## ordered NdAl0.5Ga0.5O3 (#148), under an applied pressure of 15 GPa
PBE0 results
calculated band-gap energy: 6.16 eV

## RuCo2NiSi8 (R3m)
PBEsol results
remark: doubtful: it includes the strain energy of another functional's geometry
formation energy from the elements: -0.47 eV per atom

## Ga4N2PAs (Pm), +0.8% biaxial strain in the (010) plane
PET-OMat-S (machine-learned potential) results
energy relative to the unstrained structure: 1.219 meV per atom
mean biaxial stress (tension positive): 1.407 GPa

## ordered Sc0.6In0.2Al0.2N (#160), biaxial ε∥ = +1%, (0001) plane
PBEsol results
electron band mass: 0.38 mₑ

## Mo1 N2 Zr1 (#123), in the unit cell of HfZrN2
PBEsol results
density of states within about 0.2 eV of the Fermi energy: 0.691 states/eV per atom
Fermi velocity averaged over the Fermi surface: 4.632 10⁵ m/s
shear modulus (VRH average): 94.59 GPa
E_VRH: 249.1 GPa
single-crystal elastic constant C11: 331.7 GPa
single-crystal elastic constant C12: 235.6 GPa

## K1 O12 P3 Sn4 (#161), biaxial ε∥ = -1.2%, (0001) plane
PBE results
cell volume per atom: 18.2 Å³ per atom
experiment: unstrained K1 O12 P3 Sn4 (R3c): volume = 16.74 Å³/atom (293 K, diffraction)

## stannite copper cadmium tin selenide (#121), -2.4% (001) biaxial strain, out-of-plane dimension fixed
HSE06 results
calculated min. direct gap: 0.711 eV
experiment: unstrained Cu2CdSnSe4 (stannite, I-42m): band gap = 0.94 eV (300 K, direct, average or recommended value)

## rock salt lead selenide
PBE results
Poisson's ratio (Voigt–Reuss–Hill average): 0.256
speed of sound (longitudinal, polycrystalline): 3.246 km s⁻¹
isotropic aggregate VS: 1.860 km s⁻¹
ΘD (elastic): 197.8 K
experiment: Poisson's ratio = 0.29 (300 K, ultrasonic pulse-echo), longitudinal speed of sound = 3200 m/s (300 K, ultrasonic pulse-echo), transverse speed of sound = 1750 m/s, or 1.75 km/s (300 K, ultrasonic pulse-echo), Debye temperature = 138 K (200 K, calorimetric)